* cadmium telluride (CdTe), +1.6% uniaxial deformation along [110]: MACE-MPA-0 (machine-learned potential) cell volume per atom 37.0 Å3/atom; vs measured: unstrained CdTe (F-43m): volume = 34.01 Å³/atom (diffraction)
* zirconium monogermanide (ZrGe) (No. 63): HSE06 hybrid DFT cell volume per atom 18.6 Å3/atom
* B2NAs (No. 115): DFT (PBEsol) cell volume per atom 9.5 Å3/atom
* Ga3PAsN (No. 44): DFT (PBEsol) cell volume per atom 17.6 Å3/atom
* Bi2O2Se (I4/mmm): BEEF-vdW cell volume per atom 19.5 Å3/atom; vs measured: volume = 18.49 Å³/atom (diffraction)
* ordered CdS0.25Se0.25Te0.5 (No. 38): DFT (PBEsol) cell volume per atom 30.1 Å3/atom
* Nb2WCN2 (No. 38): HSE12+SOC cell volume per atom 10.6 Å3/atom
* CoCu2Al (No. 47): DFT (PBEsol) cell volume per atom 11.4 Å3/atom
* V2Pd (No. 129), at a pressure of 4 GPa: r2SCAN-L cell volume per atom 13.7 Å3/atom
* calcite calcium carbonate, biaxial ε_∥ = +0.75%, (10-10) plane: DFT-LDA cell volume per atom 11.7 Å3/atom; vs measured: unstrained CaCO3 (R-3c): volume = 12.23 Å³/atom (298 K, diffraction)
* W2Nb2Ge3Si5 (P4mm): DFT (PBEsol) cell volume per atom 14.4 Å3/atom
* HfTa2Ge2Si4 (No. 21): OFR2 cell volume per atom 15.3 Å3/atom
* Ta2NbAsP2 (No. 38), -3% uniaxial deformation along [001]: DFT (PBEsol) cell volume per atom 15.8 Å3/atom
* HfTiN2 (Pmma): r2SCAN+SOC cell volume per atom 10.6 Å3/atom
* MoBr6 (No. 148), at a pressure of 8 GPa: DFT-LDA cell volume per atom 21.8 Å3/atom
* scheelite calcium tungstate: DFT (PBEsol) cell volume per atom 12.8 Å3/atom; vs measured: volume = 13.03 Å³/atom (diffraction)
* copper selenite (CuSeO3) (No. 2): r2SCAN+D3(BJ) (remark: not the ground state) cell volume per atom 13.8 Å3/atom; vs measured: CuSeO3 (P21/c): volume = 13.36 Å³/atom (diffraction)
* HgZn3Te4 (Amm2): CHGNet 0.3.0 (machine-learned potential) cell volume per atom 31.2 Å3/atom
* MgAg2SnSe4 (No. 121): rMS-RPBEl cell volume per atom 28.1 Å3/atom
* Y2MnV3Al4C2 (Fmmm): DFT (PBEsol) (remark: not the ground state) cell volume per atom 15.1 Å3/atom
* RuAgZn2 (Fm-3m): DFT (PBEsol) cell volume per atom 13.9 Å3/atom
* GaAl4PAs4 (Imm2), at 3 GPa: optB86b-vdW cell volume per atom 21.8 Å3/atom
* ordered Mg0.5Cd0.25Zn0.25O (No. 115): PET-OMat-S (machine-learned potential) cell volume per atom 13.4 Å3/atom
* hexagonal yttrium disilicide: SCAN+rVV10 cell volume per atom 18.8 Å3/atom; vs measured: volume = 17.71 Å³/atom (diffraction)
* YCu2Al3 (P6/mmm): r2SCAN+SOC cell volume per atom 16.4 Å3/atom
* In2SnS (No. 122): DFT (PBEsol) cell volume per atom 30.5 Å3/atom
* CaPdGa2Si (No. 44): r2SCAN meta-GGA cell volume per atom 18.2 Å3/atom
* Cu2CdSiS4 (Pmn21), at 2.5 GPa: HSE06 hybrid DFT cell volume per atom 18.9 Å3/atom; vs measured: Cu2CdSiS4 (Pmn21) at ambient pressure: volume = 19.24 Å³/atom (diffraction)
* YLuCu2Te4 (P2/m): HSE06 hybrid DFT cell volume per atom 28.2 Å3/atom
* SiSSe (No. 14): rVV10 cell volume per atom 25.3 Å3/atom
* NaAlSiO4 (No. 82): vdW-DF-cx cell volume per atom 13.4 Å3/atom; vs measured: NaAlSiO4 (P32): volume = 13.44 Å³/atom (300 K, diffraction)
* strontium metaphosphate (SrP2O6) (No. 12): r2SCAN+D3(BJ)-ATM cell volume per atom 11.0 Å3/atom; vs measured: SrP2O6 (P21/c): volume = 13.76 Å³/atom (diffraction)